Simulation summary

compound, symmetry, case, method, remark, result, expt.
TaS2, C2/m, -, DFT-r2SCAN, -, electronic density of states near the Fermi level (within about 0.4 eV) 0.429 states/eV per atom, -
trigonal ordered WVSe1.5Te2.5, P3m1, spins alternating (0001) planes, rev-vdW-DF2, -, electronic density of states near the Fermi level (within about 0.4 eV) 0.396 states/eV per atom; maximum local spin moment 0.809 Bohr magnetons; ΔE with respect to the FM-initialized state 0.04 meV per V atom, -
tetragonal Fe2PtMn9, P4/mmm, -1.5% uniaxial strain along [100], DFT (LDA), -, electronic density of states near the Fermi level (within about 0.4 eV) 1.393 states/eV per atom; E_strain 2.447 meV per atom; uniaxial stress (tension positive) -4.777 GPa, -
hexagonal ZrOs2, P63/mmc, "+2.4% biaxial strain in the (0001) plane, other dimensions held", LAK, -, electronic density of states near the Fermi level (within about 0.4 eV) 0.896 states/eV per atom, -
TaNbW2O8, Pm, +3% uniaxial strain along [001], DFT (LDA), -, electronic density of states near the Fermi level (within about 0.4 eV) 0.393 states/eV per atom, -
trigonal Hf3O, P312, on the lattice of Ti3O, DFT-PBEsol, -, electronic density of states near the Fermi level (within about 0.4 eV) 0.395 states/eV per atom, -
monoclinic WTiMo2Te8, Cm, +0.5% biaxial strain in the (100) plane, rev-vdW-DF2, -, electronic density of states near the Fermi level (within about 0.4 eV) 0.435 states/eV per atom; E_strain 0.409 meV per atom; average in-plane stress (σxx + σyy)/2 (tensile > 0) 0.596 GPa, -
monoclinic HfWO4, P21/c, -0.5% uniaxial strain along [010], DFT-PBE, -, electronic density of states near the Fermi level (within about 0.4 eV) 0.598 states/eV per atom; E_strain 0.112 meV per atom; uniaxial stress (tension positive) -0.556 GPa, -
hexagonal Ti2MoAlC2, P63mc, -2% biaxial strain in the (11-20) plane, DFT-PBE, -, electronic density of states near the Fermi level (within about 0.4 eV) 0.345 states/eV per atom; E_strain 13.01 meV per atom; average in-plane stress (σxx + σyy)/2 (tensile > 0) -8.534 GPa, -
monoclinic NbW3O8, P2/m, on the lattice of NbTi3O8, DFT-PBE, -, electronic density of states near the Fermi level (within about 0.4 eV) 0.568 states/eV per atom, -
trigonal ordered ZrS0.5SeTe0.5, P3m1, -1% uniaxial strain along [1-100], r2SCAN+rVV10, -, electronic density of states near the Fermi level (within about 0.4 eV) 0.355 states/eV per atom, -
NbW3S7Se, P3m1, +1.6% uniaxial strain along [11-20], GFN1-xTB (tight binding), -, electronic density of states near the Fermi level (within about 0.4 eV) 0.251 states/eV per atom; E_strain 2.277 meV per atom; uniaxial stress (tension positive) 2.534 GPa, -
rhombohedral As8Te9, R-3m, "-1.5% biaxial strain in the (0001) plane, other dimensions held", PBE+D3(BJ), -, electronic density of states near the Fermi level (within about 0.4 eV) 0.202 states/eV per atom; E_strain 5.103 meV per atom; average in-plane stress (σxx + σyy)/2 (tensile > 0) -2.097 GPa, -
trigonal ZrWMo4N6, P3m1, +3% uniaxial strain along [1-100], DFT-PBEsol, -, electronic density of states near the Fermi level (within about 0.4 eV) 0.426 states/eV per atom; E_strain 12.65 meV per atom; uniaxial stress (tension positive) 13.41 GPa, -
orthorhombic TaNbMoP3, Amm2, -1% uniaxial strain along [100], DFT-PBEsol, -, electronic density of states near the Fermi level (within about 0.4 eV) 0.346 states/eV per atom; E_strain 1.389 meV per atom; uniaxial stress (tension positive) -3.075 GPa, -
tetragonal Sr2NiWO6, P4/mcc, -, DFT (LDA), "not the ground state; doubtful: the average over energy may be far from the value at the Fermi level itself, and can even change the other way", electronic density of states near the Fermi level (within about 0.4 eV) 0.293 states/eV per atom, -
RuCoNi2Si8, P2/m, -, RPBE, -, electronic density of states near the Fermi level (within about 0.4 eV) 0.289 states/eV per atom, -
tetragonal CuMnSb, I-4m2, +1% uniaxial strain along [110], DFT-PBEsol, -, electronic density of states near the Fermi level (within about 0.4 eV) 0.401 states/eV per atom; maximum local spin moment 3.834 Bohr magnetons; E_strain 0.285 meV per atom; uniaxial stress (tension positive) 0.587 GPa, "unstrained CuMnSb (cubic half-Heusler, F-43m): ordered moment = 3.9 μB (for Mn)"
monoclinic TiNb5W2C4, Pm, "+1.6% uniaxial strain along [001], other dimensions held", DFT-PBE, -, electronic density of states near the Fermi level (within about 0.4 eV) 0.435 states/eV per atom, -
hexagonal WCoGe, P-62m, no spin, DFT-PBEsol, -, electronic density of states near the Fermi level (within about 0.4 eV) 1.139 states/eV per atom, -
trigonal Ti2Pt3Se10, P-3m1, -, GFN1-xTB (tight binding), -, electronic density of states near the Fermi level (within about 0.4 eV) 0.830 states/eV per atom, -
orthorhombic MoFeNi2, Pmmm, -, DFT-PBEsol, -, electronic density of states near the Fermi level (within about 0.4 eV) 0.977 states/eV per atom; maximum local spin moment 2.255 Bohr magnetons, -
monoclinic Fe8Co5Ni3, P2/m, -1.6% biaxial strain in the (001) plane, DFT-PBE, -, electronic density of states near the Fermi level (within about 0.4 eV) 0.985 states/eV per atom; spin polarisation near the Fermi level -66.95 %; maximum local spin moment 2.733 Bohr magnetons; E_strain 4.621 meV per atom; average in-plane stress (σxx + σyy)/2 (tensile > 0) -3.463 GPa, -
Ca2Ir2O5, Pbam, -, DFT-r2SCAN, -, electronic density of states near the Fermi level (within about 0.4 eV) 0.523 states/eV per atom, -
trigonal SrGeTeS6, P-31m, -, DFT-PBE, doubtful, electronic density of states near the Fermi level (within about 0.4 eV) 0.648 states/eV per atom, -
I, -, sheet, WC, -, electronic density of states near the Fermi level (within about 0.4 eV) 0.491 states/eV per atom, -
orthorhombic HfZrW3Ti3Si8, Pmm2, -, BLYP, -, electronic density of states near the Fermi level (within about 0.4 eV) 0.558 states/eV per atom, -
orthorhombic Ta2NbCN2, Ima2, -, DFT-PBE, -, electronic density of states near the Fermi level (within about 0.4 eV) 0.234 states/eV per atom; total-energy difference E − E(ordered Amm2) -5.907 meV per atom, -
rhombohedral NbMoAl10, R-3, -1% uniaxial strain along [0001], DFT-PBE, -, electronic density of states near the Fermi level (within about 0.4 eV) 0.215 states/eV per atom, -
trigonal Zr8Al4CN3, P-3m1, -, DFT-r2SCAN, -, electronic density of states near the Fermi level (within about 0.4 eV) 0.360 states/eV per atom, -
hexagonal BaW6O18, P6mm, +3% biaxial strain in the (0001) plane, DFT-r2SCAN, -, electronic density of states near the Fermi level (within about 0.4 eV) 0.178 states/eV per atom, -
monoclinic RuCuAl4, P21/m, -3% uniaxial strain along [001], DFT-r2SCAN, -, electronic density of states near the Fermi level (within about 0.4 eV) 0.383 states/eV per atom, -